## EuAg₇ZnIn₇Te₁₂Se₄ in P1
r2SCANh results
maximum atomic magnetic moment μ_max: 6.89 μ_B
magnetization: 0.08 T

## TlCrGeSeS₃ in P2₁/m
r2SCAN results
remark: the magnetic order is undecided
maximum atomic magnetic moment μ_max: 2.74 μ_B
magnetization: 0.22 T
energy advantage of parallel spin alignment over the best alternative arrangement: 1 meV per magnetic atom

## inverse spinel CuFe₂O₄ in Imma
r2SCAN results
maximum atomic magnetic moment μ_max: 3.79 μ_B
magnetization: 0.16 T
energy advantage of parallel spin alignment over the best alternative arrangement: -212.8 meV per magnetic atom
experiment: CuFe2O4 (inverse spinel): saturation magnetisation = 0.17 T

## Cr₂ZrTe₄ in P31m
r2SCAN+rVV10 results
maximum atomic magnetic moment μ_max: 3.65 μ_B
magnetization: 0.00 T
abs((N_↑ − N_↓)/(N_↑ + N_↓)) at E_F: 0.00 %
energy advantage of parallel spin alignment over the best alternative arrangement: -7 meV per magnetic atom

## Nb₂VO₃ in P4/mmm
r2SCAN results
maximum atomic magnetic moment μ_max: 1.30 μ_B
magnetization: 0.00 T
abs((N_↑ − N_↓)/(N_↑ + N_↓)) at E_F: 0.00 %
energy advantage of parallel spin alignment over the best alternative arrangement: -91 meV per magnetic atom

## FeGaO₃ in P2₁/m
r2SCAN+U results
maximum atomic magnetic moment μ_max: 3.92 μ_B
magnetization: 0.00 T
energy advantage of parallel spin alignment over the best alternative arrangement: -185 meV per magnetic atom
experiment: FeGaO3 (Pna21): ordered moment = 4.5 μB (for Fe, Fe2 site); FeGaO3 (orthorhombic Pc2_1n, Pna21): saturation moment per atom = 0.09 μB (ceramic, 5 K, vibrating sample magnetometry)

## infinite-layer CaCuO₂
HSE06 results
maximum atomic magnetic moment μ_max: 0.65 μ_B
magnetization: 0.00 T
experiment: ordered moment = 0.51 μB (for Cu)

## Zr₄TiGe₃ in I4/mcm
r2SCAN results
maximum atomic magnetic moment μ_max: 0.44 μ_B
magnetization: 0.00 T
abs((N_↑ − N_↓)/(N_↑ + N_↓)) at E_F: 0.00 %
energy advantage of parallel spin alignment over the best alternative arrangement: -7 meV per magnetic atom